Calculated properties

| Compound | Space group | Case | Functional | Remark | Atomic volume [A^3/atom] | measured |
|---|---|---|---|---|---|---|
| RhSn2 | Fm-3m | - | rSCAN | - | 21.4 | RhSn2 (I4/mcm): volume = 19.37 Å³/atom (diffraction) |
| La2CoAg | P21/m | -0.75% uniaxial strain along [010] | PBEsol | - | 24.1 | - |
| BaAgP | P63/mmc | - | PET-OMat-S (machine-learned potential) | - | 26.6 | volume = 25.76 Å³/atom (diffraction) |
| Cu4S3 | I41/amd | - | PBEsol | - | 18.6 | - |
| ordered SrSi0.5Ge0.5H6 | R-3m | - | HSE06 | - | 10.1 | - |
| VTa8 | I4/mmm | - | r2SCAN | - | 17.6 | - |
| MnNi3Te2Se2 | Cmm2 | - | SevenNet-l3i5 (machine-learned potential) | - | 20.3 | - |
| Ag2Cd2InGa | Pm | +1.2% biaxial strain in the (001) plane | HSE06 | doubtful: it relaxed to a cell whose proportions differ from the given one's by over 8% | 20.7 | - |
| Co21Ga2B6 | Fm-3m | at 4 GPa | r2SCAN | - | 9.5 | - |
| In3Ga4P6As | R3m | +1% equibiaxial strain in (0001) | HSE06 | - | 23.3 | - |
| Co6BSn2 | P-62m | - | PET-OMat-S (machine-learned potential) | - | 12.6 | - |
| Hg2CdTe3 | P-3m1 | - | PBEsol | - | 27.0 | - |
| CaMgAg2Al2 | P-3m1 | - | PBEsol | - | 20.3 | - |
| NbAu5 | Cmmm | -1% biaxial strain in the (001) plane | HSE06 | - | 17.5 | - |
| MgTaCu4 | F-43m | - | r2SCAN | - | 13.6 | - |
| Zr3PtPdNiAl3 | P-62c | - | MACE-MPA-0 (machine-learned potential) | - | 17.3 | - |
| Mn2NiMoO6 | R3 | - | PBEsol | doubtful | 9.8 | - |
| Hf3VCo4 | P4/mmm | - | SevenNet-l3i5 (machine-learned potential) | - | 14.8 | - |
| Ta5Rh4Co | P4/mmm | - | PET-OMat-S (machine-learned potential) | - | 15.6 | - |
| Zn4S2SeTe | Pm | -0.8% biaxial strain in the (001) plane | PET-OMAD-S (machine-learned potential) | - | 21.9 | - |
| YFeIrSi2 | I-4m2 | -2% equibiaxial strain in (001) | r2SCAN+rVV10 | - | 15.2 | - |
| Al2GeS | I-42d | under 2 GPa | optB88-vdW | - | 21.8 | - |
| CdZn5O6 | P3m1 | - | PBEsol | - | 12.4 | - |
| ZnY2Cu2 | P4/mbm | - | PBEsol | - | 19.3 | - |
| UPdPt4 | F-43m | - | mBEEF | - | 16.4 | - |
| Cu3AsS4 | P-43m | ε_[001] = +2%, uniaxial | r2SCAN | - | 18.3 | unstrained Cu3AsS4 (Pmn21): volume = 18.27 Å³/atom (diffraction) |
| YPdTl | P-62m | - | PET-MAD-S 1.6 (machine-learned potential) | - | 22.2 | volume = 21.67 Å³/atom (diffraction) |
| silver(I) dicyanamide | Pnma | +3% equibiaxial strain in (001) | SevenNet-l3i5 (machine-learned potential) | doubtful: it relaxed to a cell whose proportions differ from the given one's by over 8% | 18.8 | unstrained AgC2N3 (Pnma): volume = 14.53 Å³/atom (diffraction) |
| UAuSb2 | P4/nmm | - | PBEsol | - | 22.8 | - |
| TlCaSbCl6 | P312 | - | PET-OMat-S (machine-learned potential) | - | 34.1 | - |
| CdSn4Se5 | I4/m | -0.75% equibiaxial strain in (001) | PBEsol | - | 25.2 | - |
| C8H6I4 | P-1 | under 4.5 GPa | PET-OMAD-S+D3(BJ) (machine-learned potential) | - | 12.8 | - |